- CuCl2 (P21/c): r2SCAN+D4 magnetic moment 0.00 μB/atom
- lithium hexafluorophosphate (P4₂/mcm): r²SCAN magnetic moment 0.00 μB/atom
- Cd₂GeSe₄ (I-4): r2SCAN+rVV10 magnetic moment 0.00 μB/atom
- Mn2UO6 (P-31m): r2SCAN+U magnetic moment 0.89 μB/atom
- RbLi₂F₃ (Pnma): r²SCAN magnetic moment 0.00 μB/atom
- Ca₅Y₂Ge₂Si₈ (Amm2): r²SCAN magnetic moment 0.03 μB/atom
- CaCr2F10 (C2): r2SCAN+U magnetic moment 0.00 μB/atom
- PtAu5In4 (P3m1): GGA-PBE magnetic moment 0.00 μB/atom
- Ra₂YNbO₆ (Fm-3m): r2SCANh magnetic moment 0.00 μB/atom
- AgPt3O4 (Pm-3n): r²SCAN (remark: the magnetic order is undecided) magnetic moment 0.00 μB/atom
- FeSc2O5H (P-3m1): r2SCAN+rVV10 magnetic moment 0.00 μB/atom
- CoVF₈ (C2/c): r2SCAN+U magnetic moment 0.00 μB/atom
- Ag2AuIn5Bi (I-4m2): r²SCAN magnetic moment 0.00 μB/atom
- Cs₂AgSb (Cmcm): GGA-PBE magnetic moment 0.00 μB/atom
- Ag2BaTiSe4 (I222): GGA-PBE magnetic moment 0.00 μB/atom
- (NO₂)CoNF₄ (P-1): r2SCAN+U+rVV10 magnetic moment 0.00 μB/atom
- KLiSiN₂ (Cccm): HSE magnetic moment 0.00 μB/atom
- rocksalt cobaltous oxide: r2SCAN+rVV10 magnetic moment 0.00 μB/atom
- Li₅AuO₄ (C2/m): GGA-PBE magnetic moment 0.00 μB/atom
- Mg₄TlPb (P4/mmm): r²SCAN magnetic moment 0.00 μB/atom
- GdPt (Pnma): GGA-PBE magnetic moment 0.00 μB/atom [measured: net moment 3.35 μB/atom (at 4.2 K, from the spontaneous magnetisation)]
- elpasolite Rb2NaYF6 (Fm-3m): r2SCAN0 magnetic moment 0.00 μB/atom
- Sr₃FeN₃ (P6₃/m): r²SCAN magnetic moment 0.00 μB/atom
- LiInF₄ (P3): r²SCAN magnetic moment 0.00 μB/atom